Simulation summary

CaAg2Zn3 in P6/mmm, (30-31) surface
functional: r²SCAN
work function: 3.62 eV

chalcopyrite GaCuTe2 in No. 122, temperature: 300
functional: r²SCAN
lattice thermal conductivity along c at 300 K by the Boltzmann equation in r2SCAN: 11.88 W/(m K)
expt.: thermal conductivity = 7.4 W/(m K) (300 K)

barium bismuth niobium oxide Ba2BiNbO6 in No. 12
functional: HSE06
theoretical band gap: 3.05 eV
expt.: Ba2BiNbO6 (double perovskite, R-3): band gap = 2.8 eV (film, 300 K, UV-vis-NIR absorption)

PbNb2O6 in C2/c
functional: r²SCAN
lattice thermal conductivity along a at 300 K by the Boltzmann equation in r2SCAN: 2.60 W/(m K)
lattice thermal conductivity along b at 300 K by the Boltzmann equation in r2SCAN: 3.10 W/(m K)
lattice thermal conductivity along c at 300 K by the Boltzmann equation in r2SCAN: 3.43 W/(m K)
free path beyond which half of the heat is carried at 300 K by the Boltzmann equation in r2SCAN: 18.6 nm
mean lattice thermal conductivity with one isotope of each element at 300 K by the Boltzmann equation in r2SCAN: 3.05 W/(m K)
share of the heat-carrying phonons' scattering that is by four-phonon collisions at 300 K by the Boltzmann equation in r2SCAN: 7.9 %

MgTeO4 in P2/c
functional: r²SCAN+rVV10
lattice thermal conductivity in its best direction at 300 K by the Boltzmann equation in r2SCAN: 18.64 W/(m K)

TiNiIr2 in Cmmm
functional: r²SCAN
formation energy: -0.69 eV per atom

magnesium cadmium telluride MgCd2Te3 in No. 44
functional: HSE06
theoretical least direct gap: 2.07 eV
theoretical band gap with spin-orbit coupling: 1.77 eV
density: 5.02 g/cm³
energy above competing phases: 3 meV/atom

La2Pt8As in Amm2
functional: r²SCAN
shear modulus: 59 GPa
Young's modulus: 158 GPa

AlFeNa2Si4O12 in No. 5
functional: r²SCAN+U
largest atomic moment: 3.99 μB
magnetisation: 0.00 T
lead of parallel spins over the best other order: -4 meV per magnetic atom

lanthanum bismuth oxide La2Bi4O9 in No. 5
functional: DD-r²SCANH with spin-orbit coupling
excess of the least direct gap over the band gap by DD-r2SCANH: 0.10 eV

BeCu2SiTe4 in No. 82, (110) surface plane
functional: r²SCAN+rVV10
remark: may be polar
surface energy: 0.59 J/m²

gadolinium iridium silicide GdIrSi3 in No. 107
functional: r²SCAN
net magnetic moment: 0.00 μB per atom

PbSb2O6-type SrSb2O6 in P-31m
functional: Boltzmann equation in the hybrid HSE06
ratio of the best direction's lattice thermal conductivity to the worst's at 300 K by the Boltzmann equation in HSE06: 2.70
lattice thermal conductivity in its worst direction at 300 K by the Boltzmann equation in HSE06: 5.03 W/(m K)
mean width of the phonons, as a share of their frequency, in HSE06 at 300 K: 0.9 %
mean lattice thermal conductivity at 300 K by the Boltzmann equation in HSE06: 10.75 W/(m K)

Hg4Ag5P8Cl5 in No. 12
functional: HSE06
theoretical band gap: 1.95 eV

niobium germanide Nb3Ge2 in No. 127
functional: GGA-PBEsol
resistivity at 300 K: 56.1 μΩ cm

magnesium zinc oxide Mg2ZnO3 in No. 164, temperature: 300, grain: 20, mass of: Zn, mass: 112.4
functional: Boltzmann equation in r²SCAN, with Zn's mass set to 112.4
mean lattice thermal conductivity at 300 K by the Boltzmann equation in r2SCAN, with one element's mass changed: 10.67 W/(m K)
lattice thermal conductivity in its best direction at 300 K by the Boltzmann equation in r2SCAN, with one element's mass changed: 12.36 W/(m K)
lattice thermal conductivity in its worst direction at 300 K by the Boltzmann equation in r2SCAN, with one element's mass changed: 7.27 W/(m K)
ratio of the best direction's lattice thermal conductivity to the worst's at 300 K by the Boltzmann equation in r2SCAN, with one element's mass changed: 1.70
mean lattice thermal conductivity with one isotope of each element at 300 K by the Boltzmann equation in r2SCAN, with one element's mass changed: 11.14 W/(m K)
mean width of the phonons, as a share of their frequency, at 300 K by the Boltzmann equation in r2SCAN, with one element's mass changed: 1.87 %

high-temperature monoclinic BiPO4
functional: the Bethe-Salpeter equation for an X-ray absorption spectrum (on r²SCAN's bands)
remark: at one of O's 3 sites
cross-section at the first peak of the O K edge by the Bethe-Salpeter equation: 1.69 Mb

Co5Ni3 in Cmmm, (111) surface
functional: r²SCAN
work function: 4.59 eV

cerium ruthenium carbide CeRuC2 in No. 63
functional: r²SCAN
density: 8.24 g/cm³
energy above competing phases: -42 meV/atom
cohesive energy: 6.68 eV/atom
states at Fermi level: 0.49 per eV per atom

gadolinium cobalt boride GdCo12B6 in No. 166
functional: r²SCAN
formation energy: -0.24 eV per atom

barium magnesium germanide BaMg2Ge2 in No. 139
functional: r²SCAN
net magnetic moment: 0.00 μB per atom

NiKIO6 in No. 149, temperature: 300, grain: 50
functional: Boltzmann equation in PBEsol
mean lattice thermal conductivity at 300 K by the Boltzmann equation in PBEsol: 7.48 W/(m K)
lattice thermal conductivity in its worst direction at 300 K by the Boltzmann equation in PBEsol: 1.26 W/(m K)
ratio of the best direction's lattice thermal conductivity to the worst's at 300 K by the Boltzmann equation in PBEsol: 8.39
mean width of the phonons, as a share of their frequency, at 300 K by the Boltzmann equation in PBEsol: 1.10 %
share of the lattice thermal conductivity that is tunnelling between modes at 300 K by the Boltzmann equation in PBEsol: 1.80 %
mean lattice thermal conductivity in grains of 50 nm at 300 K by the Boltzmann equation in PBEsol: 4.71 W/(m K)

ordered In0.5Ga0.5N in No. 26
functional: r²SCAN
density: 6.61 g/cm³
energy above competing phases: 33 meV/atom
cohesive energy: 4.05 eV/atom

La4As3S in Cmmm
functional: r²SCAN+rVV10
formation energy: -2.02 eV per atom